First-principles data

We ran PBE+U on monoclinic rubidium manganese molybdenum oxide RbMnMo2O8 (C2/m) and found that its formation energy is -2.13 eV per atom. When monoclinic GeSi2O6 (C2) (-2.4% uniaxial strain along [001]) is calculated with rigid-ion Morse (force field), the energy relative to the unstrained cell is 1.944 meV/atom and the uniaxial stress, positive in tension is -1.872 GPa. When tetragonal GeInSbSe4 (I-4m2) is calculated with PET-OMat-S (machine-learned potential), the formation energy is -0.23 eV per atom. When tetragonal Al2PAs (P-4m2) is calculated with DFT-PBE, the volume is 22.1 Å³ per atom. We ran optB88-vdW on orthorhombic PtAgCuAl intermetallic (Pmmm) and found that its formation energy is -0.36 eV per atom. We ran PET-OMat-S (machine-learned potential) on W2Ir3Co3 (Amm2) and found that its volume is 13.4 Å³ per atom. We ran MACE-MPA-0 (machine-learned potential) on antiperovskite Fe3GaC and found that its formation energy is -0.07 eV per atom. We ran HSE06@PBE on monoclinic beryllium zinc oxide Be5ZnO6 (Cm) (+2% biaxial strain in the (001) plane) and found that its calculated smallest direct gap is 5.896 eV. We ran DFT-PBEsol on Mg2SnO4 (Pbam) (remark: doubtful: it includes the strain energy of another functional's geometry) and found that its formation energy is -2.31 eV per atom. When hexagonal Sb2InP3 (P-6m2) is calculated with WC, the volume is 26.6 Å³ per atom. When orthorhombic HgPbSSe (Pmm2) is calculated with DFT-PBEsol (remark: without LO-TO splitting), the highest zone-center phonon is 213 cm⁻¹. We ran DFT-PBEsol on spinel CdGa2O4 (Fd-3m) and found that its calculated band gap is 1.70 eV. Measurements on it find a band gap of 3.5 eV (powder, diffuse reflectance). We ran PET-OMAD-S (machine-learned potential) on hexagonal beryllium hafnium aluminum antimonide Be2Hf2AlSb (P-6m2) (+0.8% biaxial strain in the (0001) plane) and found that its energy relative to the unstrained cell is 0.718 meV/atom and its mean in-plane stress, positive in tension is 0.540 GPa. We ran AM05 on orthorhombic ReTeMoO9 (Amm2) and found that its calculated band gap is 0.00 eV. We ran revPBE on rhombohedral MgCdWGeO6 (R3) (remark: doubtful: it includes the strain energy of another functional's geometry) and found that its formation energy is -1.66 eV per atom. When hexagonal AuAg3 intermetallic (P63/mmc) is calculated with r2SCAN+D4 (remark: doubtful), the density of states within about 0.2 eV of the Fermi level is 0.286 states/eV per atom. When GaSbO4 (P3121) is calculated with SevenNet-0 (machine-learned potential), the volume is 16.1 Å³ per atom. When IrCo3 (Cmmm) (+3% biaxial strain in the (001) plane, other dimensions held) is calculated with DFT-PBEsol, the magnetic moment is 1.32 μB per atom. When cubic lithium oxide Li2O (Pn-3m) is calculated with LDA+U, the lowest optical phonon at the zone centre (negative if imaginary) is -115.3 cm⁻¹. When TaVN2 (P3m1) is calculated with DFT-PBE, the density is 9.077 g/cm³, the mean distance to the nearest neighbour is 1.950 Å, the lattice constant a is 3.304 Å, the lattice constant c is 10.06 Å and the mean distance from the V site to its 4 nearest neighbours is 1.944 Å. We ran DFT-PBE on Pb2ZrSnO6 (Amm2) (-2% biaxial strain in the (001) plane) and found that its hole mass (harmonic mean over directions) is 0.609 m_e. When trigonal indium aluminum nitride InAlN2 (P3m1) is calculated with DFT-PBE, the volume is 13.4 Å³ per atom. When orthorhombic silver zinc fluoride AgZnF3 (Cmcm) (at 16 GPa) is calculated with MACE-MPA-0 (machine-learned potential), the volume is 11.2 Å³ per atom. As measured, AgZnF3 (Pm-3m) at ambient pressure has a volume of 11.77 Å³/atom (diffraction). When a free-standing 2D crystal of W3S4Se2 (-1.5% uniaxial strain along a shortest lattice vector) is calculated with DFT-PBE (remark: doubtful), the electron affinity is 3.26 eV.